Compound  Symmetry  Case  Method  Remark  Calculated band gap [eV]  lab value
Ga2InAs3  No. 44  (010)-oriented surface, film thickness 12.5 Å  HSE03  -  1.22  -
Sn3ZrSe8  No. 164  2D sheet, thickness 1 layer  HSE06  -  0.95  -
WTi5C6  C2/m  (100) surface, 6.4 Å film  r2SCAN  -  0.00  -
SnGeO4  No. 88  (001)-oriented surface, film thickness 5.5 Å  HSE06@PBE  -  2.79  -
rock-salt calcium selenide  No. 225  -  HSE06@PBE  -  3.07  band gap = 3.85 eV (NaCl structure, 2 K, indirect, X-Gamma)
SnGe4Se2Te3  No. 8  (010)-oriented surface, film thickness 6.2 Å  rSCAN  -  0.56  -
Al3PAs2  No. 119  (100)-oriented surface, film thickness 5.9 Å  HSE06@PBE  -  0.96  -
B2AlN3  No. 119  (100)-oriented surface, film thickness 4.1 Å  PBE  doubtful: the gap is so narrow that the bands may be crossed or inverted  0.08  -
zinc-blende SiGe  -  (110)-oriented surface, slab thickness 21.8 Å, H-passivated  PBE  -  0.80  Si0.5Ge0.5 (alloy, amorphous): optical gap = 1.43 eV (film, hydrogenated a-Si,Ge:H, about 50 at.% Ge, magnetron sputtered, Tauc plot)
YScIn2N4  Pmm2  -  GW (G0W0 from PBEsol)  -  1.99  -
alpha-germanium selenide  -  -  PBE0@PBE  -  1.71  band gap = 1.2 eV (optical)
calcium chloride  -  (111)-cut slab, approximately 8 Å thick  HSE06@PBE  -  6.57  -
PbTaS2  No. 187  -  MS2  -  0.00  PbTaS2 (P63/mmc): band gap = 0 eV (a metal, no gap)
TaSnSe4  P2/m  sheet, 1 layer  rVV10  -  0.00  -
CrB-type NiZr  -  (001)-oriented surface, film thickness 12.2 Å  PW91  -  0.00  bulk NiZr (CrB type, Cmcm): band gap = 0 eV (a metal, no gap)
NaKSe  No. 216  (110)-oriented surface, film thickness 5.2 Å  HSE06@PBE  -  2.77  -
Al2MnCu  P4/mmm  -  PBEsol  -  0.00  -
thallium arsenic selenide  No. 160  -  HSE06@PBE  -  0.72  band gap = 1.3 eV
orthorhombic indium monosulfide  -  (010)-oriented surface, film thickness 21.4 Å  HSE06  -  0.00  bulk InS (orthorhombic, Pnnm): band gap = 2.07 eV (4.2 K)
ScInCu2O4  No. 164  -  HSE06  -  2.11  -
VPdNi  Imm2  -  PBEsol  -  0.00  -
PtNa2O2  No. 71  (010)-oriented surface, film thickness 7.0 Å  PBE  -  0.00  -
NbLiF3  No. 167  -  PBEsol+U  doubtful: the cells may be in different spin or electronic states, so their differences needn't come from the stated change  0.00  -
LaSO  No. 64  -  rSCAN  -  1.84  optical gap = 2.56 eV (the onset of absorption within the sulphur pairs, at an unstated temperature, by diffuse reflectance, on a powder)
AlNbN2  No. 164  (11-20)-oriented surface, film thickness 4.3 Å  LDA  -  0.00  -
Ni2PtCoSi4  No. 11  (100)-oriented surface, film thickness 7.7 Å  PBE  -  0.00  -
GaAg2Li  No. 225  (110)-oriented surface, film thickness 6.6 Å  PBEsol  -  0.00  -
SnSi11  No. 5  -  mBJ  -  1.13  -
Ga2AlN3  No. 42  -  PBEsol0  -  2.94  Ga2AlN3 (alloy, P63mc): band gap = 4.09 eV (film, photoluminescence peak)
GaNbO4  I-4m2  (100) surface, 7.6 Å film  r2SCAN  -  3.36  -
MgBaNa2P2O8  No. 147  -  PBE  -  5.05  -
Fe2MoB4  No. 71  (001)-oriented surface, film thickness 12.5 Å  LDA  -  0.00  -